Simulation summary

formula, symmetry, functional, volume per atom [A^3/atom], measured
Mo₃(P₂O₇)₂, P-1, r²SCAN, 13, -
TlBi₁₁O₆F₂₄, P1, r2SCAN+rVV10, 14, -
K2BaSiTe4, P-421c, r²SCAN, 37, -
ordered In₀.₅Al₀.₅Cl₂, Pnma, r²SCAN, 30, "volume = 29.78 Å³/atom (298 K, diffraction)"